Simulation summary

compound  symmetry  case  functional  remark  result  experiment
CeLi2N2  #164  -  HSE06 hybrid DFT  -  computed min. direct gap 2.80 eV  -
CoLiAsO4  #5  -  r²SCAN+U  the magnetic order is undecided  magnetization M 0.11 Bohr magnetons per atom  -
Be5BCN3  #187  -  HSE06 hybrid DFT  -  magnetization M 0.00 Bohr magnetons per atom  -
CaPtSi  Pnma  -  DFT (PBE)  -  volume per atom 18.9 A^3/atom  -
Sr2BN5  #10  -  r2SCAN meta-GGA  -  formation energy from the elements -0.73 eV per atom  -
ordered PBr3.5Cl5.5  #1  -  r²SCAN+D4  -  formation energy from the elements -0.47 eV per atom  -
Al3NiMgLu  #63  -  DFT (PBE)  -  volume per atom 17.8 A^3/atom  -
FeO2H2Cl  #113  -  r2SCAN meta-GGA  -  magnetic energy difference ΔE = E_other − EFM (lowest-energy other order) -200 meV per magnetic atom  -
CdPt3O6  Cmmm  -  r2SCAN meta-GGA  -  formation energy from the elements -0.84 eV per atom  -
TlBaPO4  P-3m1  -  HSEsol  -  magnetization M 0.00 Bohr magnetons per atom  -
V3S4  #12  -  DFT (PBE)  -  volume per atom 15.5 A^3/atom  volume = 15.62 Å³/atom (diffraction)
Ag5Ti3Li2  #129  -  r2SCAN meta-GGA  -  magnetization M 0.00 Bohr magnetons per atom  -
TlMg4As3  #123  -  r2SCAN meta-GGA  -  magnetization M 0.00 Bohr magnetons per atom  -
L12 Pt3Sc  #221  -  DFT (PBE)  -  mass per unit volume 16.29 g/cm^3; energy relative to competing phases -328 meV per atom; cohesive energy per atom 6.23 eV per atom; DOS at the Fermi level 0.79 per eV per atom  -
RbFeSe2  I-4m2  -  r2SCAN meta-GGA  -  volume per atom 27.3 A^3/atom  -
Cu2Sb-type MnZnSb  P4/nmm  -  DFT (PBE)  -  formation energy from the elements -0.01 eV per atom  -
Tl6PoO12  #148  -  r2SCAN meta-GGA  -  formation energy from the elements -0.78 eV per atom  -
VSrF6  #148  -  r²SCAN+rVV10  the magnetic order is undecided  largest atom-resolved magnetic moment 0.76 Bohr magnetons; net magnetization 0.12 T; magnetic energy difference ΔE = E_other − EFM (lowest-energy other order) 0.0 meV per magnetic atom  -
Ta3As2Te2  R-3m  -  r²SCAN+rVV10  -  mass per unit volume 10.62 g/cm^3; cohesive energy per atom 5.63 eV per atom; DOS at the Fermi level 0.39 per eV per atom  -
BiBaF6  #5  -  r²SCAN+rVV10  -  volume per atom 14.5 A^3/atom  -
CaNaSi4  #119  -  r2SCAN meta-GGA  -  mass per unit volume 2.44 g/cm^3; cohesive energy per atom 3.76 eV per atom; DOS at the Fermi level 0.34 per eV per atom  -
V2MnCdO6  #12  -  r²SCAN+U  -  mass per unit volume 3.93 g/cm^3; energy relative to competing phases 14 meV per atom  -
Bi3O2S2Cl  #107  -  r²SCAN+rVV10  -  formation energy from the elements -1.06 eV per atom  -
akimotoite (MgSiO3)  -  -  AFQMC on cohesion (against r²SCAN)  -  ΔE_coh (AFQMC − DFT) 0.00 eV per atom  -
C2N4S2  #14  -  r²SCAN+D4  -  formation energy from the elements 0.37 eV per atom  -
Li3Al2P3O12  #1  -  r2SCAN meta-GGA  -  magnetization M 0.00 Bohr magnetons per atom  -
Mg5BaSb4  #164  -  HSEsol  -  formation energy from the elements -0.70 eV per atom  -
U3Rh2CuZn3  P-62m  -  r2SCAN meta-GGA  the magnetic order is undecided  magnetization M 0.84 Bohr magnetons per atom  -
fcc Th  -  (111) surface plane  r2SCAN meta-GGA  -  surface formation energy 1.11 J/m^2  -
Mn3TeO6  R-3  -  r²SCAN+U+rVV10  -  computed bandgap 1.59 eV  band gap = 2.6 eV (powder, UV-vis diffuse reflectance)
Zr6CI12  #148  -  r²SCAN+rVV10  -  volume per atom 32.5 A^3/atom  -
CrNbN2  P-6m2  no spin  DFT (PBE)  -  shear modulus G 180 GPa; elastic modulus 453 GPa  -